Calculated properties

At the r2SCAN meta-GGA level, rosiaite-type CaSb2O6 shows a volume per atom of 13.4 Å³/atom. When it is measured, the volume is 13.27 Å³/atom (294 K, diffraction).
According to r2SCAN meta-GGA, LaBi (Fm-3m) has a volume per atom of 37.0 Å³/atom.
According to r2SCAN meta-GGA, the calcium zinc nitride CaZn2N2 (P-3m1, trigonal) has a volume per atom of 12.3 Å³/atom.
At the r2SCAN meta-GGA level, Zr2RhAu3 intermetallic (P4mm, tetragonal) shows a volume per atom of 18.1 Å³/atom.